First-principles data

Task: estimate the LDA result for delta′-Ti2N (space group I41/amd) (+2% biaxial strain in the (001) plane).
Answer: lowest optical phonon at the zone centre (negative if imaginary) 220.4 cm⁻¹

Q: What does LDA give for InZr₂N (space group No. 194)?
A: The lowest optical phonon at the zone centre (negative if imaginary) is 68.32 cm⁻¹.

Task: estimate the PET-MAD-S 1.6 (machine-learned potential) result for Ti3Zr3Au2 (space group R32).
Answer: lowest optical phonon at the zone centre (negative if imaginary) 84.08 cm⁻¹

Task: estimate the r²SCAN result for Ag₂CuSr₃As₃ (space group No. 155) (at 6 gigapascals).
Answer: lowest optical phonon at the zone centre (negative if imaginary) 71.37 cm⁻¹

Q: What does PET-OMat-S+D3(BJ) (machine-learned potential) give for γ-InSe (space group No. 160) (strained +3.38% in shear between [1-100] and [11-20])?
A: The lowest optical phonon at the zone centre (negative if imaginary) is 28.67 cm⁻¹.

Task: estimate the GAM result for Co2AlGe (space group P4/mmm) (on the lattice of Co2AlSi).
Answer: lowest optical phonon at the zone centre (negative if imaginary) 178.3 cm⁻¹

Task: estimate the MACE-MPA-0 (machine-learned potential) result for Pt₅SiAs (space group No. 123) (fixed Ni₅SiAs cell).
Answer: lowest optical phonon at the zone centre (negative if imaginary) 103.7 cm⁻¹

Task: estimate the PET-OMat-S (machine-learned potential) result for orthorhombic RuB₂ (strained +2.25% in shear between [001] and [100]).
Answer: lowest optical phonon at the zone centre (negative if imaginary) 166.2 cm⁻¹

Q: What does PET-MAD-S 1.6+D3(BJ) (machine-learned potential) give for TiAgCuFr₂Te₄ (space group No. 21)?
A: The lowest optical phonon at the zone centre (negative if imaginary) is 32.89 cm⁻¹.

Task: estimate the PBEsol result for GaNi₄Nb (space group No. 12) ((010) biaxial strain, ε = -2%).
Answer: lowest optical phonon at the zone centre (negative if imaginary) 128.8 cm⁻¹

Q: What does HISS give for Al₂InZr (space group No. 119)?
A: The lowest optical phonon at the zone centre (negative if imaginary) is 137.1 cm⁻¹.

Task: estimate the r²SCAN result for NiPt₇ (space group No. 225) ((001) biaxial strain, ε = +1%).
Answer: lowest optical phonon at the zone centre (negative if imaginary) 74.02 cm⁻¹

Q: What does r²SCAN give for rhombohedral SnCdO₃ (-0.75% uniaxial strain parallel to [11-20])?
A: The lowest optical phonon at the zone centre (negative if imaginary) is 108.9 cm⁻¹, the mean electronic relative permittivity is 4.319 and the long-wavelength refractive index (mean over directions) is 2.078.

Task: estimate the PBEsol result for AgLa₂Mg (space group No. 225).
Answer: lowest optical phonon at the zone centre (negative if imaginary) 62.23 cm⁻¹

Q: What does PBEsol give for Mn2OsSi (space group Pmmm) (+2.4% biaxial strain in the (100) plane, other dimensions held) (remark: doubtful)?
A: The lowest optical phonon at the zone centre (negative if imaginary) is 118.5 cm⁻¹.

Task: estimate the HSE06 result for K2CdPbO4 (space group P2/m).
Answer: lowest optical phonon at the zone centre (negative if imaginary) 79.33 cm⁻¹

Q: What does PBEsol give for Cr₂Ta₃ (space group No. 166)?
A: The lowest optical phonon at the zone centre (negative if imaginary) is 141.8 cm⁻¹.

Task: estimate the rVV10 result for TiSe₂ (space group No. 160).
Answer: lowest optical phonon at the zone centre (negative if imaginary) 72.60 cm⁻¹

Q: What does LDA give for MgSiO₃ (space group No. 155)?
A: The lowest optical phonon at the zone centre (negative if imaginary) is 230.6 cm⁻¹.

Task: estimate the r2SCAN+D4 result for Bi₂O₂Se (space group No. 71).
Answer: lowest optical phonon at the zone centre (negative if imaginary) -67.25 cm⁻¹, mean electronic relative permittivity 8.918 and long-wavelength refractive index (mean over directions) 2.986
As measured, Bi2O2Se (I4/mmm) has an electronic permittivity of 13.3 (single crystal, in the basal plane, infrared reflectivity fit).

Q: What does HSE06+D3(BJ) give for CuC2P3 (space group Cmcm) (remark: doubtful: it relaxed to a cell whose proportions differ from the given one's by over 8%)?
A: The lowest optical phonon at the zone centre (negative if imaginary) is -35.35 cm⁻¹.

Task: estimate the HSE06 result for B₄PAs₂Sb (space group No. 160) ((11-20) biaxial strain, ε = -0.5%).
Answer: lowest optical phonon at the zone centre (negative if imaginary) 95.60 cm⁻¹

Q: What does vdW-DF-cx give for LaHBrI (space group No. 160) (at 2 gigapascals)?
A: The lowest optical phonon at the zone centre (negative if imaginary) is 92.61 cm⁻¹.

Q: What does PBEsol give for Au₃K₂Cs (space group No. 123)?
A: The lowest optical phonon at the zone centre (negative if imaginary) is 18.01 cm⁻¹.